We ran PBEsol on β-cristobalite SiO2 (space group I-42d) (-3% biaxial strain in the (001) plane) and found that its transverse speed of sound in a polycrystal is 3.588 km/s and its elastic Debye temperature is 479.2 K. Experiment gives unstrained SiO2 (P3121) a transverse speed of sound of 4.09 km/s (295 K, Voigt-Reuss-Hill average of measured elastic constants). Experiment gives unstrained SiO2 (quartz, P3121) a Debye temperature of 570 K (298 K, from elastic constants, from room-temperature elastic constants). We ran PBEsol on Mg3Bi2 (space group C2/m) and found that its bulk modulus is 40 GPa. When Mg3Bi2 (P-3m1) is measured, the bulk modulus is 38.4 GPa (resonant ultrasound spectroscopy). When β-Mg2Si (-0.75% axial strain in the [110] direction) is calculated with r2SCAN, the volume is 21.0 Å³ per atom. As measured, unstrained Mg2Si (Fm-3m) has a volume of 21.34 Å³/atom (diffraction). We ran PBEsol on LaScO3 (space group P-6m2) (under 6 GPa pressure) (remark: without LO-TO splitting) and found that its top optical phonon is 692 cm⁻¹. We ran PET-MAD-S 1.6 (machine-learned potential) on CaO and found that its volume is 13.8 Å³ per atom. Measurements on CaO (Fm-3m) find a volume of 13.94 Å³/atom (298 K, diffraction). When Al3P2As (space group P3m1) is calculated with LDA, the bulk modulus is 85 GPa. When NaLi2P (space group Fm-3m) is calculated with PET-OMat-S (machine-learned potential) (remark: without LO-TO splitting), the top optical phonon is 339 cm⁻¹. When AgPt (space group P4/mmm) is calculated with PET-OMAD-S (machine-learned potential), the elastic Debye temperature is 252.8 K. We ran PBEsol on Cs3Bi (space group Fm-3m) (remark: doubtful) and found that its density is 5.201 g/cm³. In experiments on Cs3Bi (Fm-3m), the density is 4.92 g/cm³ (β). We ran LDA on B1 PbS (under 1 GPa pressure) and found that its volume is 24.4 Å³ per atom. Measurements on PbS (Fm-3m) at ambient pressure find a volume of 26.06 Å³/atom (250 K, diffraction). We ran PBEsol on Pd2AuAgSn (space group P3m1) and found that its volume is 18.4 Å³ per atom. We ran HSE06@PBE on brucite (MgH2O2) ((0001) biaxial strain, ε = +1%) and found that its calculated band gap is 6.28 eV. When Ca4S3O (space group Pm-3m) is calculated with PBEsol, the transverse speed of sound in a polycrystal is 4.108 km/s and the elastic Debye temperature is 493.9 K. We ran PBE on Ta3Ni (space group Pm-3m) and found that its volume is 16.6 Å³ per atom. We ran PET-OMAD-S (machine-learned potential) on Zr2VB6 (space group R-3m) and found that its shear modulus (Hill average) is 205.2 GPa, its Young's modulus (Hill average) is 479.8 GPa, its highest zone-centre vibration of the computed cell is 833.0 cm⁻¹, its energy of mixing from ZrB2 and VB2 in the P6/mmm structure is 66.01 meV/atom, its Poisson's ratio (Hill average) is 0.169 and its longitudinal speed of sound in a polycrystal is 9.352 km/s. When CuAu-I ordered In0.5Ga0.5As (space group P-4m2) is calculated with HSE06, the calculated smallest direct gap is 0.449 eV. As measured, In0.5Ga0.5As (alloy, F-43m) has a band gap of 0.72 eV (polycrystal, 300 K, direct, n = 5e16 to 2.5e18 cm-3, photoconductivity). When zinc-blende AlAs (space group F-43m) (at 1.5 GPa) is calculated with GW (G0W0 from PBE), the calculated smallest direct gap is 3.129 eV. In experiments on AlAs (F-43m) at ambient pressure, the smallest direct gap is 3.13 eV (Gamma-Gamma). We ran PET-OMat-S (machine-learned potential) on rock-salt SrSe (space group Fm-3m) (-1.5% biaxial strain in the (001) plane) and found that its energy relative to the unstrained cell is 4.562 meV/atom and its mean in-plane stress, positive in tension is -1.639 GPa. When HfWTiC3 (space group P3m1) is calculated with PBEsol, the density of states within about 0.2 eV of the Fermi level is 0.265 states/eV per atom, the shear modulus (Hill average) is 210.6 GPa, the Young's modulus (Hill average) is 511.6 GPa, the elastic constant C11 is 569.2 GPa, the elastic constant C12 is 141.3 GPa and the elastic constant C13 is 183.1 GPa. We ran PBEsol on tetragonal PbTiO3 (space group P4mm) ((001) biaxial strain, ε = +2.4%) and found that its lattice constant a is 3.954 Å, its mean distance to the nearest neighbour is 2.015 Å and its shortest distance from Pb to its first shell of neighbours is 2.524 Å. As measured, unstrained PbTiO3 (macedonite, tetragonal, P4mm) has a = 3.889 Å. We ran r2SCAN on HfWVC3 (space group P3m1) and found that its density of states within about 0.2 eV of the Fermi level is 0.396 states/eV per atom. When CaCP2 (space group R-3m) is calculated with SevenNet-l3i5 (machine-learned potential) (remark: doubtful: it relaxed to a cell whose proportions differ from the given one's by over 8%), the volume is 26.9 Å³ per atom. We ran r2SCAN+D3(BJ) on BSb (space group F-43m) and found that its volume is 17.7 Å³ per atom. When Y2C (space group R-3m) (under 1.5 GPa pressure) is calculated with PBE, the volume is 22.5 Å³ per atom. When Y2C (R-3m) at ambient pressure is measured, the volume is 22.71 Å³/atom (diffraction).